Computed values

Formula & Space group & Case & Theory & Remark & Result & lab value \\
\hline
Ca$_3$SiO & No. 74 & - & MACE-MPA-0 (machine-learned potential) & - & energy of formation -1.54 eV per atom & - \\
Ti$_4$GeN$_2$ & No. 63 & - & PET-OMat-S (machine-learned potential) & - & lowest optical phonon at the zone centre (negative if imaginary) 105.4 cm⁻¹ & - \\
MnAu$_5$Al & No. 123 & - & SevenNet-l3i5 (machine-learned potential) & - & bulk modulus 129 GPa & - \\
Mn$_2$Ti$_2$CSi$_2$ & No. 139 & - & DFT (LDA) & - & density of states within about 0.2 eV of the Fermi level 0.812 states/eV per atom; spin polarisation near the Fermi level -10.46 %; largest spin moment on one atom 0.757 μB & - \\
C$_6$H$_{10}$Cl$_4$N$_4$Pt & No. 2 & pressurized to 1.5 GPa & SCAN+rVV10 & - & computed smallest direct gap 2.866 eV & - \\
ZrCo$_2$ & No. 227 & - & DFT-PBEsol & - & volume 13.1 Å³ per atom & volume = 13.89 Å³/atom (diffraction) \\
Na$_2$SeS & No. 186 & +1.6% biaxial strain parallel to (10$\bar{1}$0) & DFT (LDA) & - & hole mass (harmonic mean over directions) 0.522 m_e; energy relative to the unstrained cell 1.294 meV/atom; mean in-plane stress, positive in tension 0.771 GPa & - \\
TaTiMn & Imma & - & SevenNet-l3i5 (machine-learned potential) & - & lowest optical phonon at the zone centre (negative if imaginary) 89.62 cm⁻¹ & - \\
HfTiAsSb & P63mc & - & DFT-PBEsol & - & bulk modulus 108 GPa & - \\
D019 Ni$_3$Sn & - & - & DFT-PBEsol & - & volume 12.4 Å³ per atom & volume = 12.89 Å³/atom (diffraction) \\
Ca$_4$Pd$_3$Zn & No. 25 & keeping the Ca$_4$Cu$_3$Zn lattice & AM05 & - & computed band gap 0.00 eV & - \\
ZrTaCoNi$_3$ & No. 8 & Cm ordering, 42% unlike pairs & EAM (force field) & - & volume 13.1 Å³ per atom & - \\
Pt$_2$ZnGe$_2$ & No. 164 & pressurized to 4 GPa & HSE03 & - & computed band gap 0.00 eV & - \\
LiIrS$_2$ & No. 164 & - & MACE-MPA-0+D3(BJ) (machine-learned potential) & - & lowest optical phonon at the zone centre (negative if imaginary) 207.9 cm⁻¹ & - \\
BaSr$_3$Ce$_2$O$_6$ & No. 5 & - & SevenNet-l3i5 (machine-learned potential) & without LO-TO splitting & top optical phonon 333 cm⁻¹ & - \\
Hf$_2$Pd$_3$Au$_4$ & No. 12 & - & PET-MAD-S 1.6 (machine-learned potential) & without LO-TO splitting & top optical phonon 171 cm⁻¹ & - \\